Task: estimate the revPBE result for orthorhombic tantalum(V) oxide in Pmmn, #59 (-0.75% uniaxial deformation along [001]).
Answer: computed band gap 2.1 eV
Experiment gives unstrained Ta2O5 (phase not stated) a band gap of 3.85 eV (crystalline).

Task: estimate the HSE06 result for trigonal CdSSeZn in P3m1, #156.
Answer: computed smallest direct gap 1.835 eV
As measured, Cd0.5Zn0.5S0.5Se0.5 (wurtzite, P63mc) has a band gap of 2.43 eV (film, 300 K, optical transmission).

Task: estimate the HSE06 result for alpha-bismuth(I) iodide.
Answer: computed smallest direct gap 1.192 eV
As measured, it has a band gap of 0.17 eV (roughly, a direct gap, at 80 K, by angle-resolved photoemission, on a single crystal).

Q: What does PBEsol give for trigonal AlAs₂In₂N in P3m1, #156?
A: The density of states within about 0.2 eV of the Fermi level is 0.107 states/eV per atom.

Task: estimate the r2SCAN result for hcp scandium (remark: without LO-TO splitting).
Answer: highest zone-center phonon 237 cm⁻¹
When it is measured, the highest zone-centre phonon is 230.5 cm⁻¹ (inelastic neutron scattering).

Q: What does PBEsol give for RhCuAl4 in P4/mmm?
A: The formation energy is -0.4 eV per atom.

Task: estimate the r2SCAN+D3(BJ) result for wurtzite aluminium nitride in P6₃mc, #186 (lattice parameters set to GaN values).
Answer: lowest optical phonon at the zone centre (negative if imaginary) 246.2 cm⁻¹, mean electronic relative permittivity 4.349, long-wavelength refractive index (mean over directions) 2.085 and birefringence (extraordinary less ordinary index) 0.050
As measured, unstrained AlN (P63mc) has an electronic permittivity of 4.6 and a refractive index of 2.15 (at 413.3 nm).

Task: estimate the PBE result for orthorhombic Ag₃InO₂ in Pmma, #51.
Answer: formation energy -0.2 eV per atom

Q: What does PBE give for tetragonal AsGa₄P₂Sb in I4̄, #82 (+1.6% biaxial strain in (110), no Poisson relaxation)?
A: The hole mass (harmonic mean over directions) is 0.115 m_e.

Task: estimate the SevenNet-l3i5+D3(BJ) (machine-learned potential) result for cubic Ba₂O₆TiZr in Fm3̄m, #225.
Answer: energy relative to the P4/mmm structure -14.63 meV/atom

Q: What does LDA give for orthorhombic indium orthoniobate in Cmmm, #65?
A: The computed smallest direct gap is 2.094 eV.

Task: estimate the r2SCAN+rVV10 result for orthorhombic AlGaInN₃ in Cmc2₁, #36.
Answer: computed band gap 1.8 eV

Task: estimate the PBEsol result for tetragonal Ge₂SrZn₂ in I4/mmm, #139 (pressurized to 1.5 GPa).
Answer: density of states within about 0.2 eV of the Fermi level 0.232 states/eV per atom

Q: What does MACE-MPA-0 (machine-learned potential) give for cubic P₄Sb₂Zn₃ in P4̄3m, #215?
A: The volume is 24 Å³ per atom.

Task: estimate the r2SCAN result for rhombohedral HgTe₂Zn in R3m, #160.
Answer: elastic constant C33 81.17 GPa, elastic constant C44 16.30 GPa, Poisson's ratio (Hill average) 0.320, longitudinal speed of sound in a polycrystal 3.171 km/s, transverse speed of sound in a polycrystal 1.633 km/s and elastic Debye temperature 171.6 K

Task: estimate the PBEsol result for a two-dimensional crystal of hafnium disulphide.
Answer: electron affinity 5.2 eV